1T-Li2NiO2: theory against experiment

Lattice constant a: calculated: r²SCAN 3.089 Å; HSE06 3.087 Å | lab: 3.095 Å (powder neutron diffraction)
Lattice constant c: calculated: HSE06 5.024 Å; r²SCAN 5 Å | lab: 5.07 Å (powder neutron diffraction)